First-principles data

In experiments on ZnTe (F-43m), the band gap is 2.25 eV (cubic, 300 K). According to B3LYP, ZnTe (zinc telluride) (F-43m, No. 216) (based on the r²SCAN-rVV10 crystal structure) has a theoretical bandgap energy of 2.50 eV.

At the HSEsol level, NdVO4 (neodymium orthovanadate) (I4_1/amd, No. 141) shows a maximum Gamma-point phonon wavenumber with the LO-TO correction of 994 1/cm.

Experiment gives LaVO4 (P21/c) a band gap of 3.5 eV (monoclinic monazite, powder). At the r²SCAN0 level, monoclinic lanthanum orthovanadate shows a theoretical bandgap energy of 6.40 eV.

According to PBEsol, Ga3Pr3Ge2O10S3 (P-62c, No. 190) has a lattice constant a of 10.060 angstrom and a lattice parameter c of 7.374 angstrom.

According to vdW-DF2, InSb2S4Cl (C2/m) has a formation energy per atom of -0.55 eV/atom.

At the revTPSS level, double perovskite caesium sodium bismuth chloride shows a formation energy per atom of -1.67 eV/atom.

Measurements on V3Ge (Pm-3n) find a formation enthalpy of -141.2 kJ/mol (cubic, 298 K). According to HSE06, A15 V3Ge (Pm-3n) has a formation energy per atom of -0.45 eV/atom.

Experimentally, Li2ZrF6 (P-31m) has a = 4.98, c = 4.66 Å. According to r²SCAN+rVV10, trigonal dilithium hexafluorozirconate has a lattice constant a of 4.921 angstrom and a lattice parameter c of 4.624 angstrom.

As measured, RuSe2 (Pa-3) has a = 5.93 Å (C2 (pyrite type), diffraction). At the vdW-DF-cx level, RuSe2 (ruthenium diselenide) (Pa-3, No. 205) shows a lattice constant a of 5.946 angstrom.

At the r²SCANh level, β-germanium disulphide (based on the r²SCAN-rVV10 crystal structure) shows a theoretical smallest direct band-gap energy Eg,dir of 3.40 eV.

Experiment gives AlCe3 (P63/mmc) a = 7.05, c = 5.462 Å (α, A3). According to RPBE, AlCe3 (P6_3/mmc, No. 194) has a lattice constant a of 6.805 angstrom and a lattice parameter c of 5.382 angstrom.

In the lab, CoS2 (Pa-3) shows a saturation moment per atom of 0.28 μB (bulk, printed per Co atom). At the vdW-DF-cx level, CoS2 (cobalt disulphide) (Pa-3, No. 205) shows a net magnetization of 0.31 μ_B/atom.